First-principles data

## wurtzite ZnS [P63mc]
r²SCAN results
me*: 0.20 mₑ
measured: electron mass = 0.28 m_e (experimental value quoted from Madelung's 1992 compilation)

## akimotoite (MgO₃Si), at p = 3 GPa
PBEsol results
me*: 0.40 mₑ

## Cs3KCl4 [Pm-3m]
PBEsol results
me*: 0.43 mₑ

## N₃Rb [P4/mmm], at p = 4 GPa
SCAN results
me*: 0.60 mₑ

## zincblende AlP [F-43m], at p = 6 GPa
PBEsol results
me*: 0.30 mₑ

## Ga2AlN3 [I-4m2], on the lattice of In2AlN3
PBE results
me*: 0.10 mₑ

## hexagonal La₂O₂S, biaxially strained by +1.5% in the (0001) plane
r²SCAN results
me*: 0.98 mₑ

## ordered In₀.₅Ga₀.₅N [R-3m]
optB86b-vdW results
me*: 0.29 mₑ